Crystal  Symmetry  Case  lab value  Theory  Remark  Result
intermetallic CrNi₃  Pmmm, No. 47  -  -  LDA  doubtful  magnetic moment per atom 0.00 μB/atom
intermetallic CaPt₂AlSn  P4/nmm, No. 129  -  -  PET-MAD-S 1.6 (machine-learned potential)  -  C44 20.08 GPa; Poisson's ratio from the Hill-averaged bulk and shear moduli 0.431; polycrystalline longitudinal sound velocity 3.186 km s⁻¹; polycrystalline transverse sound velocity 1.108 km s⁻¹; Debye temperature from elastic wave velocities 137.0 K
intermetallic Co₃CuNi₂  P3m1, No. 156  -  -  MACE-MPA-0 (machine-learned potential)  -  C44 80.02 GPa; Poisson's ratio from the Hill-averaged bulk and shear moduli 0.292; polycrystalline longitudinal sound velocity 6.022 km s⁻¹; polycrystalline transverse sound velocity 3.263 km s⁻¹; Debye temperature from elastic wave velocities 486.1 K
Cs2NbBr4I2  I4/mmm  on the lattice of Rb2NbBr4I2  -  r²SCAN  -  calculated band gap 0.00 eV
strontium lithium arsenide SrLiAs  P6₃/mmc, No. 194  -  SrLiAs (Pnma): volume = 23.13 Å³/atom (295 K, diffraction)  PET-OMAD-S (machine-learned potential)  -  volume per atom 23.1 Å³/atom
rhenium cobalt germanide ReCoGe  P-62m, No. 189  on the lattice of MnCoGe  -  r²SCAN  doubtful: it relaxed to a cell whose proportions differ from the given one's by over 8%  magnetic moment per atom 0.58 μB/atom
chalcopyrite silver gallium ditelluride  -  +1% uniaxial strain along [110]  -  CHGNet 0.3.0 (machine-learned potential)  doubtful: it relaxed to a cell whose proportions differ from the given one's by over 8%  strain energy Es 0.027 meV atom⁻¹; longitudinal stress in uniaxial tension (+) or compression (−) 0.015 GPa
B11 TiAg  P4/nmm, No. 129  -0.8% uniaxial strain along [110]  -  rev-vdW-DF2  doubtful  mean carrier speed at the Fermi energy 3.259 10⁵ m/s